Computed values

tetragonal InCaKSb2 in I-4m2, No. 119 by HSEsol -> cell volume per atom 34.1 Å^3/atom
Ti3FeCo2 in P-3m1 by DFT (r2SCAN) -> cell volume per atom 13.3 Å^3/atom
Li3CdGaS4 in I-4 by HSEsol -> cell volume per atom 19.3 Å^3/atom
hexagonal Ru2Zr in P6_3/mmc, No. 194 by DFT (PBE) -> cell volume per atom 16.6 Å^3/atom; vs observed: volume 16.23 Å³/atom (diffraction)
tetragonal Pt4Ni5V3 in I4/mmm, No. 139 by DFT (r2SCAN) -> cell volume per atom 12.7 Å^3/atom
PbGa2Te4 in I422 by DFT (r2SCAN) -> cell volume per atom 32.5 Å^3/atom
Sr3Ca2N10 in C2/m by DFT (PBE) -> cell volume per atom 14.5 Å^3/atom
monoclinic GaMg3N3 in P2/m, No. 10 by DFT (r2SCAN) -> cell volume per atom 12.1 Å^3/atom
tetragonal LaBaH5 in I4_1md, No. 109 by DFT (r2SCAN) -> cell volume per atom 14.5 Å^3/atom
KNi2In9 in P6/mmm by DFT (r2SCAN) -> cell volume per atom 23.9 Å^3/atom; vs observed: volume 23.64 Å³/atom (293 K, diffraction)
tetragonal AuKH2 in I4/mcm, No. 140 by r2SCAN+rVV10 -> cell volume per atom 16.3 Å^3/atom
monoclinic GaMnF6 in P2/m, No. 10 by r2SCAN+U -> cell volume per atom 13.2 Å^3/atom
MgIr3B2 in P6/mmm by DFT (r2SCAN) -> cell volume per atom 13.1 Å^3/atom
Ti2Co2Sn in P4/mbm by DFT (r2SCAN) -> cell volume per atom 14.8 Å^3/atom
orthorhombic CrKCl3 in Pnma, No. 62 by r2SCAN+rVV10 -> cell volume per atom 23.3 Å^3/atom
LuZr2SbO4 in P4/mmm by DFT (r2SCAN) -> cell volume per atom 14.7 Å^3/atom
tetragonal FrIF in I4/mmm, No. 139 by DFT (r2SCAN) -> cell volume per atom 36.3 Å^3/atom
tetragonal Ni5PbGeBi in I4mm, No. 107 by r2SCAN+rVV10 -> cell volume per atom 16.2 Å^3/atom
K2NiPdF6 in R32 by r2SCAN+U -> cell volume per atom 14.1 Å^3/atom
K3TeBr in R-3 by DFT (r2SCAN) -> cell volume per atom 47.1 Å^3/atom
monoclinic Ag4O3 in C2/m, No. 12 by DFT (r2SCAN) -> cell volume per atom 16.1 Å^3/atom
cubic CrMg3Se4 in Pm-3m, No. 221 by DFT (r2SCAN) -> cell volume per atom 20.1 Å^3/atom
Tl3BO3 in P63/m by HSEsol -> cell volume per atom 19.4 Å^3/atom; vs observed: volume 20.09 Å³/atom (diffraction)
rhombohedral YNa3Cl6 in R-3, No. 148 by r2SCAN+rVV10 -> cell volume per atom 25.9 Å^3/atom; vs observed: YNa3Cl6 (P21/c): volume 25.23 Å³/atom (293 K, diffraction)
triclinic Ti7S12 in P-1, No. 2 by DFT (r2SCAN) -> cell volume per atom 18.6 Å^3/atom
Zr2RuPtSb2 in Pmc21 by DFT (r2SCAN) -> cell volume per atom 19.4 Å^3/atom
SeBr4 in I-43m by r2SCAN+rVV10 -> cell volume per atom 30.9 Å^3/atom; vs observed: SeBr4 (P31c): volume 34.18 Å³/atom (diffraction)
orthorhombic Mn5H2F8 in Pbcn, No. 60 by r2SCAN+U -> cell volume per atom 12.3 Å^3/atom
LaIrGe2Si in Imm2 by DFT (r2SCAN) -> cell volume per atom 19.4 Å^3/atom
Rb2NaLuBr6 in P21/c by r2SCAN+rVV10 -> cell volume per atom 31.8 Å^3/atom
tetragonal MnRb2S2 in P4_2/mcm, No. 132 by DFT (r2SCAN) -> cell volume per atom 29.5 Å^3/atom; vs observed: MnRb2S2 (Ibam): volume 29.44 Å³/atom (diffraction)
tetragonal W6HfScN2 in P4mm, No. 99 by DFT (r2SCAN) -> cell volume per atom 14.3 Å^3/atom